DFT results

According to PET-MAD-S 1.6 (machine-learned potential), RuAl7 in C2/m (under an applied pressure of 3 GPa) has an atomic volume of 14.4 Å3/atom.
At the MACE-MPA-0 (machine-learned potential) level, Zr4Ti3N7 in C2/m (biaxial ε_∥ = +2%, (001) plane) shows an atomic volume of 11.4 Å3/atom.
Measurements on ZnIn2S4 (Fd-3m) find a volume of 21.21 Å³/atom (diffraction). At the DFT-PBEsol level, cubic ZnIn2S4 in Fd-3m shows an atomic volume of 21.2 Å3/atom.
Measurements on PbSnO3 (Fd-3m) find a volume of 15.39 Å³/atom (diffraction). According to revPBE, cubic perovskite PbSnO3 in Pm-3m has an atomic volume of 14.2 Å3/atom.
At the DFT-r2SCAN level, Pb2ZrTiO6 in P4/mmm (started as Cmmm) shows an atomic volume of 13.3 Å3/atom.
Experimentally, RuS2 (Pa-3) has a volume of 14.72 Å³/atom (diffraction). According to DFT-PBEsol, laurite (RuS2) has an atomic volume of 14.5 Å3/atom.
According to GFN1-xTB (tight binding), In6AlP4As3 in R3m ([0001] axis strained uniaxially by -0.5%) has an atomic volume of 26.1 Å3/atom.
At the AM05 level, SnSiO4 in F-43m shows an atomic volume of 23.0 Å3/atom.